Computed values

r2SCAN+D3(BJ)-ATM gives Na2AuCuSe2 in C2/m (remark: doubtful) a relative permittivity ε_r (electronic contribution, averaged over directions) of 6.982 and a n_∞ (orientational average) of 2.642.
optPBE-vdW predicts that tetragonal Nb2VRh in P4/mmm (remark: without LO-TO splitting) has a highest optical phonon frequency at Γ of 266 cm-1.
HSE gives tetragonal ZrNi2B2 in I4/mmm a computed band gap of 0.0 eV.
WC predicts that trigonal Ca2SnS3 in P-3m1 has an electron effective mass of 0.31 m0.
PET-MAD-S 1.6 (machine-learned potential) gives tetragonal CaAgCuSi2 in I-4m2 (at a pressure of 1.5 GPa) a volume per atom of 17 A^3/atom.
Experiment gives ZrTe (Pnma) a volume of 24.20 Å³/atom (293 K, diffraction). r²SCAN gives MnP-type zirconium monotelluride a volume per atom of 25 A^3/atom.
GGA-PBEsol predicts that TiCoAgCu in P4mm has an incompressibility of 154 GPa.
r2SCAN+rVV10 gives rhombohedral MoBr6 in R-3 (at a pressure of 8 GPa) a volume per atom of 23 A^3/atom.
TM gives rhombohedral MgMoBr6 in R-3 a volume per atom of 26 A^3/atom.
r²SCAN gives Zr2MgAl in Pmmm (on the lattice of Zr2ZnAl) a density of states within about 0.2 eV of the Fermi energy of 0.726 states/eV per atom, an average Fermi velocity of 3.375 10⁵ m/s, a direction-averaged Drude plasma frequency of 3.896 eV and a product of resistivity and electron mean free path, averaged over directions of 13.29 10⁻¹⁶ Ω m².
PET-OMat-S (machine-learned potential) gives Y2CuAl in Fm-3m a frequency of the lowest Γ-point optical mode (negative values denote imaginary frequencies) of 48.74 cm-1.
PBEsol+D3(BJ) predicts that InPS3Se in P1 (+3% uniaxial strain along [001]) has a computed min. direct gap of 2.151 eV.
SevenNet-l3i5 (machine-learned potential) gives trigonal Y6O in P-31m a frequency of the lowest Γ-point optical mode (negative values denote imaginary frequencies) of 77.88 cm-1.
AM05 predicts that tetragonal CsRbHgO2 in I4mm has an E_form of -1.1 eV per atom.
BEEF-vdW predicts that monoclinic InAlTe3 in C2/m has an electron effective mass of 0.73 m0.
HSE gives tetragonal CsZn4BiAs2 in P4/mmm (at a pressure of 1.5 GPa) (remark: without LO-TO splitting) a highest optical phonon frequency at Γ of 223 cm-1.